| Compound | Space group | System | observed | Method | V/N [Å^3/atom] |
|---|---|---|---|---|---|
| BiLiH<sub>6</sub> | R-3 | - | - | PBEsol | 9.8 |
| Cs | Im-3m | - | volume = 111.66 Å³/atom (78 K, diffraction) | PBEsol | 108.1 |
| WSnO<sub>5</sub> | Pmm2 | - | - | PBE | 13.4 |
| HgPbF<sub>3</sub> | R3c | - | - | SevenNet-l3i5 (machine-learned potential) | 18.4 |
| hollandite Ru<sub>4</sub>KO<sub>8</sub> | - | under uniaxial strain of +1% in the [001] direction | unstrained Ru4KO8 (I4/m): volume = 11.75 Å³/atom (diffraction) | PBE | 12.1 |
| NiPt<sub>2</sub>IrSi<sub>4</sub> | Pm | +0.5% biaxial strain parallel to (010) | - | PBEsol | 14.0 |
| ordered Si<sub>0.5</sub>Ge<sub>0.5</sub> | P3m1 | - | - | MS2 | 21.4 |
| SnAl<sub>2</sub>SrO<sub>6</sub> | P4/mmm | - | - | PBEsol | 10.3 |
| AlB<sub>3</sub>N<sub>4</sub> | Imm2 | under 2 GPa pressure | - | PBE+D3 | 9.6 |
| ordered PtGe<sub>0.5</sub>Si<sub>0.5</sub> | Pmn2<sub>1</sub> | - | - | PBEsol | 15.5 |
| SbVC<sub>2</sub> | R3m | - | - | LDA | 16.0 |
| Zn2SnSiN4 | Pc | - | - | PBE | 12.2 |
| Pd<sub>2</sub>CoMn | Pmmm | - | - | PBEsol | 13.2 |
| Na<sub>6</sub>CSe | P-6m2 | - | - | PBEsol | 22.4 |
| Ag<sub>3</sub>Pd<sub>3</sub>Mn<sub>2</sub> | I4mm | under uniaxial strain of +0.75% in the [001] direction | - | PBE | 16.1 |
| In<sub>2</sub>O<sub>3</sub> (indium oxide) | Pnma | - | In2O3 (R-3c): volume = 12.61 Å³/atom (diffraction) | MACE-MPA-0 (machine-learned potential) | 12.4 |